GGA-PBEsol run on Na2SbO3F (I4mm) finished: hole effective mass m_h* harmonically averaged over directions = 1.321 mₑ, Voigt–Reuss–Hill shear modulus = 43.53 GPa, modulus of elasticity (Hill average) = 112.3 GPa, elastic modulus C11 = 199.5 GPa, elastic modulus C12 = 48.40 GPa
HSE run on ordered Ge0.1Sn0.9 (R3m), ε_biax = +1.5% in the (0001) plane finished: theoretical band-gap energy = 0.0 eV
mBEEF run on HfZrCN (P-6m2) finished: DOS near E_F (about ±0.2 eV) = 0.237 states/eV per atom
r²SCAN0 run on KRbAg2O4 (Amm2), under an applied pressure of 10 GPa finished: theoretical lowest direct bandgap = 3.708 eV
MACE-MPA-0 (machine-learned potential) run on CuInNO (Pmc21) finished: lowest optical-branch frequency at the BZ center (negative for an imaginary mode) = 47.57 cm^-1
GGA-PBEsol run on GaAl4PSb4 (R3m) (remark: doubtful: the gap is so narrow that the bands may be crossed or inverted) finished: theoretical lowest direct bandgap = 0.138 eV
GGA-PBEsol run on YTlSe2 (R-3m) finished: low-frequency dielectric constant = 22
r²SCAN+D3(BJ) run on kawazulite (Bi2Te2Se) (remark: without LO-TO splitting) finished: top zone-centre optical mode = 155 cm^-1; vs measured: highest zone-centre phonon 154.6 cm⁻¹ (ordered tetradymite, quintuple layers Te-Bi-Se-Bi-Te, single crystal, 10 K, Raman scattering)
GGA-PBEsol run on CsPSSe2 (Immm), uniaxial [100] strain of +0.8% finished: strain energy E_s = 0.168 meV/atom, σ_uniaxial (tensile > 0) = 0.210 GPa
DD-r²SCANH+SOC run on BeAg2GeS4 (I-42m) finished: theoretical lowest direct bandgap = 2.160 eV
PET-OMAD-S (machine-learned potential) run on Mg2SnPbS2Se2 (Cm), uniaxial [001] strain of +2% finished: strain energy E_s = 1.608 meV/atom, σ_uniaxial (tensile > 0) = 1.170 GPa
r²SCAN+rVV10 run on Ti3Co4Zn (R-3m) finished: atomic volume = 13 Å³/atom
r²SCAN run on Ca4Al3GaO10 (C2/m) finished: E_f = -3.1 eV per atom
GGA-PBEsol run on Al3TiRh4 (P4/mmm) finished: E_f = -1.0 eV per atom
r²SCAN run on Rb2Li2HfSe4 (C222) finished: average ε_∞ = 3.689, static refractive index n(0) averaged over directions = 1.921
SevenNet-l3i5 (machine-learned potential) run on WZrTi2N4 (Pmm2) finished: compression modulus = 227 GPa
GGA-PBEsol run on CoRh4Ti5 (P4/mmm) finished: lowest optical-branch frequency at the BZ center (negative for an imaginary mode) = 54.22 cm^-1
SOGGA run on Fr2Li3I4Br (C2/m) finished: E_f = -1.5 eV per atom
MS-PBEl run on ordered PdAl0.75Ga0.25 (Im-3m) finished: theoretical band-gap energy = 0.0 eV
MACE-MPA-0 (machine-learned potential) run on CaMgTe2 (R-3m) finished: atomic volume = 29 Å³/atom
BLYP run on AlRh6Si4 (P-6m2) finished: E_f = -0.6 eV per atom
GGA-PBEsol run on Pd8Te (I4/mmm), uniaxial [001] strain of +2% finished: DOS near E_F (about ±0.2 eV) = 1.028 states/eV per atom, strain energy E_s = 1.348 meV/atom, σ_uniaxial (tensile > 0) = 1.573 GPa
PET-OMAD-S+D3(BJ) (machine-learned potential) run on Sc2InYN4 (P4mm) finished: Voigt–Reuss–Hill shear modulus = 128.3 GPa, modulus of elasticity (Hill average) = 314.8 GPa, elastic modulus C11 = 385.7 GPa, elastic modulus C12 = 91.24 GPa, elastic modulus C13 = 108.6 GPa, elastic modulus C33 = 341.0 GPa
HSE run on SrB2ZrS3O3 (P1) (remark: without LO-TO splitting) finished: top zone-centre optical mode = 1257 cm^-1